Computed values

* Ba2ZrSnO6 [P4/mmm], N substituting for O (next to 2 Sn), 16.7% N: mBJ calculated largest energy gap near the Fermi level 2.035 eV, calculated energy gap between occupied and unoccupied states 0.000 eV; vs lab value: undoped BaZr0.5Sn0.5O3 (alloy, Pm-3m): band gap = 4.2 eV (UV-vis diffuse reflectance at room temperature)
* rutile MnF2 [P42/mnm], Cr substituting for Mn, 1 in 8: r2SCAN meta-GGA (remark: doubtful) calculated largest energy gap near the Fermi level 1.328 eV, calculated energy gap between occupied and unoccupied states 1.328 eV; vs lab value: undoped MnF2 (rutile, P42/mnm): band gap = 9.0 eV
* WMoSe2Te2 [P3m1]: HSE06 hybrid DFT calculated largest energy gap near the Fermi level 1.158 eV, calculated energy gap between occupied and unoccupied states 1.158 eV
* MnSe [C2/m], Cl substituting for Se, under +2% of biaxial strain in the (11-20) plane, 1 in 18: BLYP calculated largest energy gap near the Fermi level 0.632 eV, calculated energy gap between occupied and unoccupied states 0.000 eV; vs lab value: undoped MnSe (NaCl type, Fm-3m): band gap = 2.5 eV
* HfTiZr2O8 [I-42m], neutral O monovacancy (3-fold site), supercell size: 24 atoms: mBJ calculated largest energy gap near the Fermi level 2.611 eV, calculated energy gap between occupied and unoccupied states 1.153 eV
* K2TaNbO6 [Fm-3m], Ru atom occupying a Ta lattice site, on 1 of 4 sublattice sites: PBE0@PBE (remark: doubtful) calculated largest energy gap near the Fermi level 2.684 eV; vs lab value: undoped KTa0.5Nb0.5O3 (alloy): band gap = 3.6 eV
* SnSSe [P2/m], Te atom occupying a Se lattice site, on 1 of 8 sublattice sites: HSE06 hybrid DFT calculated largest energy gap near the Fermi level 1.225 eV, calculated energy gap between occupied and unoccupied states 1.225 eV; vs lab value: SnSSe (alloy, P-3m1): band gap = 1.59 eV (nanostructure, diffuse reflectance)
* Al6PAs3Sb2 [Pmm2]: SCAN calculated largest energy gap near the Fermi level 1.070 eV, calculated energy gap between occupied and unoccupied states 1.070 eV
* β-cristobalite SiO2 [I-42d], F atom occupying an O lattice site, on 1 of 16 sublattice sites: DFT (PBEsol) calculated largest energy gap near the Fermi level 4.490 eV, calculated energy gap between occupied and unoccupied states 0.042 eV; vs lab value: undoped SiO2 (amorphous, fused silica): band gap = 9.0 eV (298 K)
* SnGeSiN4 [Pm], neutral antisite Ge on the Si sublattice (site 1 of 2), supercell size: 28 atoms: DFT (PBEsol) (remark: doubtful) calculated largest energy gap near the Fermi level 1.529 eV
* Zr2GeSiO8 [I-4]: HSE06@PBE calculated largest energy gap near the Fermi level 6.052 eV, calculated energy gap between occupied and unoccupied states 6.052 eV
* MgAl2S2Se2 [R-3m], Bi atom occupying a Se lattice site, 1 in every 8, with -2.4% equibiaxial strain parallel to (0001) in the ordered crystal's frame: revPBE+D3(BJ) calculated largest energy gap near the Fermi level 1.481 eV, calculated energy gap between occupied and unoccupied states 0.000 eV
* GeC7 [P-43m]: DFT-LDA calculated largest energy gap near the Fermi level 2.353 eV, calculated energy gap between occupied and unoccupied states 2.353 eV
* Lu2CaS4 [I41/amd]: HSE06@PBE calculated largest energy gap near the Fermi level 3.716 eV, calculated energy gap between occupied and unoccupied states 3.716 eV
* In2Ga2GeO8 [P1]: HSE06@PBE calculated largest energy gap near the Fermi level 3.093 eV, calculated energy gap between occupied and unoccupied states 3.093 eV
* GeBiSbTe4, As atom occupying a Te lattice site (next to 3 Bi and 3 Sb) in a sheet, 25% As doping: HSE06 hybrid DFT calculated largest energy gap near the Fermi level 0.789 eV, calculated energy gap between occupied and unoccupied states 0.000 eV
* ordered AlAs0.875Sb0.125 [C2], Sn atom occupying an As lattice site (site 1 of 4), 14.3% Sn doping: DFT (PBEsol) calculated largest energy gap near the Fermi level 0.648 eV, calculated energy gap between occupied and unoccupied states 0.000 eV
* RbAu3O2 [P-3m1], neutral Rb vacancy, 36-atom cell: optB88-vdW calculated largest energy gap near the Fermi level 1.746 eV, calculated energy gap between occupied and unoccupied states 0.000 eV
* ZnGeN2 [R3m], neutral interstitial O, (0001) biaxial strain ε = -0.8% (indexed on the ordered crystal's axes), 28 atoms per cell: PBE0 calculated largest energy gap near the Fermi level 1.746 eV, calculated energy gap between occupied and unoccupied states 1.746 eV; vs lab value: undoped ZnGeN2 (Pna21): band gap = 3.2 eV (powder, diffuse reflectance at room temperature)
* ordered Ga1.5Al0.5O3 [R3]: HSE06@PBE calculated largest energy gap near the Fermi level 4.665 eV, calculated energy gap between occupied and unoccupied states 4.665 eV; vs lab value: Ga1.5Al0.5O3 (alloy, monoclinic beta, C2/m): band gap = 5.15 eV (film, XPS energy loss onset)
* calcite-type InBO3, Si atom occupying a B lattice site, on 1 of 8 sublattice sites: r2SCAN meta-GGA calculated largest energy gap near the Fermi level 3.002 eV, calculated energy gap between occupied and unoccupied states 0.000 eV; vs lab value: undoped InBO3 (R-3c): band gap = 5.4 eV (powder)
* ScAl3O6 [Cm], neutral O monovacancy (next to 3 Al), supercell size: 30 atoms: DFT (PBE) calculated largest energy gap near the Fermi level 2.861 eV, calculated energy gap between occupied and unoccupied states 2.861 eV
* Pb2ZrTiO6 [P4mm]: r2SCAN meta-GGA calculated largest energy gap near the Fermi level 2.094 eV, calculated energy gap between occupied and unoccupied states 2.094 eV
* CdZn5Te6 [P1]: HSE06@PBE calculated largest energy gap near the Fermi level 1.831 eV, calculated energy gap between occupied and unoccupied states 1.831 eV
* GaAl2N3 [R3]: HSE06@PBE calculated largest energy gap near the Fermi level 4.490 eV, calculated energy gap between occupied and unoccupied states 4.490 eV; vs lab value: GaAl2N3 (alloy, P63mc): band gap = 4.87 eV (film, optical transmittance and reflectance)
* Hf3ZrO8 [I-42m]: HSE06@PBE calculated largest energy gap near the Fermi level 6.389 eV, calculated energy gap between occupied and unoccupied states 6.389 eV
* Hf3TiS4Se4 [P3m1], neutral antisite S on the Se sublattice (site 1 of 4), supercell size: 48 atoms: PBEsol0 calculated largest energy gap near the Fermi level 1.439 eV, calculated energy gap between occupied and unoccupied states 1.439 eV
* ZnWO4 [P2/c], Cl substituting for O (2-fold site), 1 in 16: HSE06 hybrid DFT calculated largest energy gap near the Fermi level 2.642 eV, calculated energy gap between occupied and unoccupied states 1.832 eV, net spin magnetic moment per cell 1 μB, maximum local spin moment 0.355 μB
* TiVO3 [R-3], Mn atom occupying a vanadium lattice site, on 1 of 8 sublattice sites: DFT (PBE) calculated largest energy gap near the Fermi level 0.247 eV, calculated energy gap between occupied and unoccupied states 0.247 eV
* w-BN [P63mc], neutral B vacancy, 48-atom cell: HSE06@PBE calculated largest energy gap near the Fermi level 4.763 eV, calculated energy gap between occupied and unoccupied states 1.858 eV, net spin magnetic moment per cell 3 μB, maximum local spin moment 0.233 μB; vs lab value: undoped BN (hexagonal, P63/mmc): band gap = 5.9 eV
* Bi3AlO6 [R3]: DFT (PBE) calculated largest energy gap near the Fermi level 2.333 eV, calculated energy gap between occupied and unoccupied states 2.333 eV
* As2Se3, atomically thin sheet: RPBE calculated largest energy gap near the Fermi level 1.632 eV, calculated energy gap between occupied and unoccupied states 1.632 eV